1. YFe5 in P6/mmm, no. 191: DFT-PBEsol ρ 7.570 g/cm³, mean nearest-neighbour distance 2.474 Å, length of lattice vector a 4.900 Å, lattice parameter c 3.884 Å, average first-shell bond length around the Fe site 2.418 Å [experiment: a = 4.87, c = 4.06 Å (diffraction)]
2. Ga3Sb2As in P3m1, no. 156: DFT (r2SCAN) ρ 5.437 g/cm³, mean nearest-neighbour distance 2.554 Å, length of lattice vector a 4.236 Å, lattice parameter c 10.37 Å, mean Sb-site bond distance (CN = 4) 2.626 Å
3. NbSiC2 in Pm, no. 6: DFT (LDA) ρ 5.081 g/cm³, mean nearest-neighbour distance 1.919 Å, length of lattice vector a 5.670 Å, b 3.176 Å, lattice parameter c 13.16 Å, conventional-cell β 91.48 deg
4. Ba2LaNbO6 in P4/mmm, no. 123: DFT-PBEsol ρ 6.106 g/cm³, mean nearest-neighbour distance 2.262 Å, length of lattice vector a 4.341 Å, lattice parameter c 8.694 Å, mean La-site bond distance (CN = 6) 2.265 Å
5. WMo3Se12 in Pm: rVV10 ρ 5.293 g/cm³, mean nearest-neighbour distance 2.369 Å, length of lattice vector a 6.687 Å, b 4.759 Å, lattice parameter c 13.99 Å, conventional-cell β 90.14 deg
6. CoPtB in Fmmm, no. 69: DFT-PBEsol ρ 13.96 g/cm³, mean nearest-neighbour distance 2.243 Å, length of lattice vector a 4.675 Å, b 7.248 Å, lattice parameter c 7.437 Å, mean Pt-site bond distance (CN = 15) 2.624 Å
7. Ca2ZrTiO6 in P4/mmm: DFT-PBEsol ρ 4.173 g/cm³, mean nearest-neighbour distance 2.118 Å, length of lattice vector a 5.602 Å, lattice parameter c 3.998 Å, mean Ca-site bond distance (CN = 12) 2.810 Å
8. Mo2SSeTe2 in P3m1: r2SCAN+rVV10 ρ 6.891 g/cm³, mean nearest-neighbour distance 2.563 Å, length of lattice vector a 3.390 Å, lattice parameter c 13.51 Å, mean Mo-site bond distance (CN = 6) 2.599 Å
9. CuAuO2 in R-3m, no. 166: DFT-PBEsol ρ 8.668 g/cm³, mean nearest-neighbour distance 1.886 Å, length of lattice vector a 3.479 Å, lattice parameter c 16.04 Å, mean Au-site bond distance (CN = 6) 2.197 Å
10. wurtzite aluminum phosphide in P63mc, no. 186: DFT-PBE ρ 2.304 g/cm³, mean nearest-neighbour distance 2.382 Å, length of lattice vector a 3.888 Å, lattice parameter c 6.382 Å, mean P-site bond distance (CN = 4) 2.385 Å [experiment: AlP (cubic, F-43m): density = 2.4 g/cm³ (300 K)]
11. GeScInSe4 in I-4m2: DFT-PBEsol ρ 5.530 g/cm³, mean nearest-neighbour distance 2.697 Å, length of lattice vector a 5.482 Å, lattice parameter c 10.96 Å, mean In-site bond distance (CN = 6) 2.756 Å
12. pyrite-type CdS2 in Pa-3: DFT-PBE ρ 4.464 g/cm³, mean nearest-neighbour distance 2.303 Å, length of lattice vector a 6.404 Å, mean Cd-site bond distance (CN = 6) 2.736 Å [experiment: a = 6.303 Å (pyrite)]